Simulation summary

| crystal | space group | case | experimental value | functional | remark | result |
|---|---|---|---|---|---|---|
| ScZr4TiSi4 | P4/m | - | - | WC | - | density of states within about 0.2 eV of the Fermi level 0.986 states/eV per atom |
| Be2Pb3S3Se2 | R-3m | - | - | r²SCAN | - | density of states within about 0.2 eV of the Fermi level 0.072 states/eV per atom |
| TiPtCuAl | F-43m | - | - | AM05 | - | density of states within about 0.2 eV of the Fermi level 0.389 states/eV per atom; mean Fermi velocity 2.562 10⁵ m/s |
| MgZrPdAg | F-43m | - | - | PBEsol | - | density of states within about 0.2 eV of the Fermi level 0.773 states/eV per atom; mean Fermi velocity 4.015 10⁵ m/s; shear modulus (Hill average) 34.23 GPa; Young's modulus (Hill average) 93.67 GPa; elastic constant C11 147.9 GPa; elastic constant C12 103.8 GPa |
| inverse perovskite Lu3InN | - | - | - | PBEsol | - | density of states within about 0.2 eV of the Fermi level 0.363 states/eV per atom; Drude plasma energy (mean over directions) 3.397 eV; resistivity times mean free path, ρλ (mean over directions) 20.97 10⁻¹⁶ Ω m² |
| NbMo5 | Cmmm | - | - | LDA (VWN) | - | density of states within about 0.2 eV of the Fermi level 0.553 states/eV per atom |
| Fe6SnGe | P4/mmm | on the lattice of Fe6AlGe | - | PBEsol | - | density of states within about 0.2 eV of the Fermi level 0.811 states/eV per atom; spin polarisation near the Fermi level -67.82 %; largest spin moment on one atom 2.143 μB |
| Rb3AgTe | P6_3/m | - | - | optB88-vdW | doubtful | density of states within about 0.2 eV of the Fermi level 0.420 states/eV per atom |
| Al2NP | P-4m2 | - | - | HSE06 | doubtful: the average over energy may be far from the value at the Fermi level itself, and can even change the other way | density of states within about 0.2 eV of the Fermi level 0.056 states/eV per atom |
| NbIr | P4/mmm | -0.5% uniaxial strain along [100] | - | LDA | - | density of states within about 0.2 eV of the Fermi level 0.794 states/eV per atom; mean Fermi velocity 6.362 10⁵ m/s; energy relative to the unstrained cell 0.449 meV/atom; uniaxial stress, positive in tension -1.835 GPa |
| Ga4AlN3As2 | Imm2 | - | - | vdW-DF3-opt2 | - | density of states within about 0.2 eV of the Fermi level 0.057 states/eV per atom |
| hexagonal vanadium disilicide | - | - | - | AM05 | - | density of states within about 0.2 eV of the Fermi level 0.580 states/eV per atom |
| AlGa2Ge | P4/mmm | - | - | HSE06 | doubtful: the k-mesh, or the interpolation on it, may be too coarse | density of states within about 0.2 eV of the Fermi level 0.392 states/eV per atom; mean Fermi velocity 11.32 10⁵ m/s |
| Fr4BiAsN4 | Fmm2 | - | - | PBEsol | - | density of states within about 0.2 eV of the Fermi level 0.266 states/eV per atom |
| fcc iridium | Fm-3m | +0.8% (111) biaxial strain | Ir (Fm-3m): product of resistivity and mean free path 3.8 10⁻¹⁶ Ω m² (film, 295 K, by Fuchs' model, Fuchs-Sondheimer fit of resistivity against thickness) | PBEsol | - | density of states within about 0.2 eV of the Fermi level 0.933 states/eV per atom; mean Fermi velocity 7.755 10⁵ m/s; Drude plasma energy (mean over directions) 10.62 eV; Drude plasma energy (in the basal plane) 10.62 eV; Drude plasma energy (along c) 10.61 eV; resistivity times mean free path, ρλ (mean over directions) 3.719 10⁻¹⁶ Ω m² |
| InGaPSb | P2_1/m | - | - | optB86b-vdW | - | density of states within about 0.2 eV of the Fermi level 0.342 states/eV per atom |